First-principles data

crystal  symmetry  theory  result  experiment
orthorhombic SrSnS₃  Pnma, No. 62  r²SCAN  formation energy -1.30 eV per atom  -
monoclinic SrPtSi  P2₁/c, No. 14  r²SCAN  formation energy -1.01 eV per atom  -
MnReBr6  P-62m  r²SCAN+U  largest atomic moment 4.44 μB; magnetisation 0.00 T; lead of parallel spins over the best other order -201.4 meV per magnetic atom  -
LiCo(CO3)2  R-3  r²SCAN  net magnetic moment 0.00 μB per atom  -
rhombohedral ZrCl  R-3m, No. 166  GGA-PBE  calculated band gap 0.00 eV  -
trigonal ErAgP₂Se₆  P-31c, No. 163  r²SCAN+rVV10  volume 25.2 Å³ per atom  -
monoclinic NaCr₄VS₈  Cm, No. 8  r²SCAN  volume 18.1 Å³ per atom  -
CaIrSi  P4/nmm  GGA-PBE  volume 19.9 Å³ per atom  -
Mg2(SO4)(TeO3)  P1  r²SCAN  calculated least direct gap 4.89 eV  -
Na3CoO4  Pmn21  r²SCAN+U  largest atomic moment 2.41 μB; magnetisation 0.40 T; lead of parallel spins over the best other order 2 meV per magnetic atom  -
rhombohedral TlGe₃SbTe₅  R3m, No. 160  HSEsol  net magnetic moment 0.00 μB per atom  -
ZrNb3O6  R-3  GGA-PBE  formation energy -2.63 eV per atom  -
defect chalcopyrite CdAl₂S₄  I-4, No. 82  DD-r²SCANH with spin-orbit coupling  excess of the least direct gap over the band gap by DD-r2SCANH 0.06 eV  -
L12 Pt₃Zn  -  GGA-PBE  shear modulus 67 GPa; Young's modulus 181 GPa  -
Cs2In3I11  C2  GGA-PBE  calculated least direct gap 2.32 eV  -
Ti2NbBi  Ama2  r²SCAN  density 8.75 g/cm³; cohesive energy 4.65 eV/atom; states at Fermi level 0.74 per eV per atom  -
tetragonal FeGa₂S₄  I-4, No. 82  r²SCAN+rVV10  net magnetic moment 0.00 μB per atom  -
cubic AgNbO₃  Pm-3m, No. 221  r²SCANh  calculated least direct gap 2.81 eV; density 6.70 g/cm³; energy above competing phases 37 meV/atom  AgNbO3 (Pbcm): band gap = 2.8 eV (polycrystal, UV-vis absorption); AgNbO3 (phase not stated): density = 6.8 g/cm³ (theoretical (X-ray) density)
hexagonal Hf₆CuGa₂  P-62m, No. 189  r²SCAN  net magnetic moment 0.00 μB per atom  -
PdO  P42/m  GGA-PBE  shear modulus 53 GPa; Young's modulus 144 GPa  -
cubic NiGa  P2₁3, No. 198  r²SCAN  net magnetic moment 0.00 μB per atom  -
rhombohedral Zr₂Cd₄O  R-3m, No. 166  r²SCAN  formation energy -0.78 eV per atom  -
tetragonal BaCrS₂  P4/nmm, No. 129  HSE  calculated band gap 1.10 eV  -
rhombohedral CsNO₃  R3m, No. 160  r²SCAN+rVV10  volume 17.8 Å³ per atom  CsNO3 (P31): volume = 17.70 Å³/atom (diffraction)